Simulation summary

compound & symmetry & theory & birefringence & index of refraction & lab value \\
\hline
1T-HfS2 & P-3m1 & HSE06+D3, of the electrons alone, at long wavelengths & 0.628 & 2.719 & refractive index = 2.49 \\
minium (Pb$_{3}$O$_{4}$) & - & r²SCANh, of the electrons alone, at long wavelengths & 0.038 & 2.225 & size of the birefringence = 0.01 (tetragonal, at 589 nm), refractive index = 2.42 (at 671 nm, mineralogical index in lithium light) \\
tetragonal DyNbO$_{4}$ & I4$_{1}$/amd & r²SCAN, of the electrons alone, at long wavelengths & 0.151 & 1.947 & - \\
triclinic Gd$_{7}$Ti$_{8}$O$_{26}$ & P1 & HSE06, on the structure from r²SCAN+U, of the electrons alone, at long wavelengths & 0.065 & 2.138 & - \\
monoclinic BaTi$_{6}$O$_{13}$ & C2/m & r²SCANh, of the electrons alone, at long wavelengths & 0.097 & 2.135 & - \\
Cr2Ta2O11 & R-3m & r²SCAN, of the electrons alone, at long wavelengths & 0.233 & 2.130 & - \\
defect chalcopyrite HgIn$_{2}$Se$_{4}$ & - & r²SCAN, of the electrons alone, at long wavelengths & 0.036 & 2.775 & - \\
cubic CuSc$_{5}$S$_{8}$ & F-43m & r²SCAN, of the electrons alone, at long wavelengths & 0.000 & 2.704 & - \\
monoclinic Bi$_{2}$Si$_{2}$O$_{7}$ & C2/m & r²SCANh, of the electrons alone, at long wavelengths & 0.135 & 1.957 & - \\
double perovskite Gd$_{2}$ZnTiO$_{6}$ & - & HSE06, on the structure from r²SCAN, of the electrons alone, at long wavelengths & 0.044 & 2.151 & - \\
monoclinic KCd$_{2}$Br$_{5}$ & P2$_{1}$/m & r²SCAN, of the electrons alone, at long wavelengths & 0.076 & 1.806 & - \\
cubic ZrOS & - & r²SCANh, of the electrons alone, at long wavelengths & 0.000 & 2.579 & - \\